DFT results

LAK predicts that CsTi$_{3}$Bi$_{5}$ in P6/mmm has a volume of 33.4 Å³ per atom.
HSEsol gives Mn3B4 in Immm a volume of 8.2 Å³ per atom. Experiment gives it a volume of 8.24 Å³/atom (diffraction).
PET-OMat (a learned potential that was trained on PBE), at its own relaxed structure and not DFT's predicts that L21 Rh$_{2}$MnGe has a volume of 14.0 Å³ per atom.
HSEsol gives La$_{3}$Si$_{2}$ in P4/mbm a volume of 27.4 Å³ per atom.
LAK predicts that α-V$_{2}$O$_{5}$ has a volume of 12.8 Å³ per atom. Experiment gives it a volume of 12.91 Å³/atom (diffraction).
rev-vdW-DF2 gives GaV$_{4}$S$_{8}$ in F-43m a volume of 17.0 Å³ per atom. Experimentally, it has a volume of 17.34 Å³/atom (diffraction).
r2SCAN+D3 gives B20 FeSi a volume of 10.5 Å³ per atom.
r2SCAN+rVV10 predicts that MnNi in P4/mmm has a volume of 12.3 Å³ per atom. As measured, it has a volume of 11.89 Å³/atom (diffraction).
B3LYP predicts that GdScO3 in Pnma has a volume of 12.8 Å³ per atom. When it is measured, the volume is 12.47 Å³/atom (diffraction).
revTPSS predicts that hexagonal YAlO$_{3}$ has a volume of 11.9 Å³ per atom. As measured, it has a volume of 12.34 Å³/atom (diffraction).
PBE+U gives skutterudite CoAs$_{3}$ a volume of 17.6 Å³ per atom. In experiments on it, the volume is 17.26 Å³/atom (diffraction).
r2SCAN+D3 predicts that LaTi$_{2}$Al$_{20}$ in Fd-3m has a volume of 16.8 Å³ per atom. Experimentally, it has a volume of 17.52 Å³/atom (298 K, diffraction).
r2SCAN+D3 predicts that hexagonal LuMnO$_{3}$ in P6$_{3}$cm has a volume of 11.8 Å³ per atom. Experimentally, it has a volume of 11.96 Å³/atom (293 K, diffraction).
vdW-DF-cx gives Rb$_{2}$AgVS$_{4}$ in Fddd a volume of 27.3 Å³ per atom. In experiments on it, the volume is 28.16 Å³/atom (diffraction).
BEEF-vdW gives Mg2Si in Fm-3m a volume of 21.5 Å³ per atom. Measurements on it find a volume of 21.22 Å³/atom (diffraction).
r2SCAN predicts that VCl$_{3}$ in R-3 has a volume of 24.5 Å³ per atom. Measurements on it find a volume of 22.62 Å³/atom (diffraction).
AM05 gives β′-MgAg a volume of 17.8 Å³ per atom. Experimentally, MgAg (Pm-3m) has a volume of 16.85 Å³/atom (diffraction).
r2SCAN+rVV10 predicts that GdFe3(BO3)4 in R32 has a volume of 9.9 Å³ per atom. Experimentally, it has a volume of 9.87 Å³/atom (297 K, diffraction).
HSE06+D3 predicts that rocksalt LaSe has a volume of 26.7 Å³ per atom. Experiment gives it a volume of 27.82 Å³/atom (diffraction).
optB86b-vdW gives MnSiO$_{3}$ clinopyroxene a volume of 11.6 Å³ per atom. In the lab, it shows a volume of 11.39 Å³/atom (diffraction).
r2SCAN gives Heusler Co$_{2}$MnSn a volume of 13.2 Å³ per atom. In the lab, it shows a volume of 13.57 Å³/atom (diffraction).
MS2 predicts that CsCdAuS$_{2}$ in Cmme has a volume of 28.2 Å³ per atom. As measured, CsCdAuS2 (Cmme) has a volume of 27.93 Å³/atom (diffraction).
r2SCAN predicts that W5B21 in P63/m has a volume of 8.5 Å³ per atom.
r2SCAN gives B2 CoAl in Pm-3m a volume of 11.3 Å³ per atom.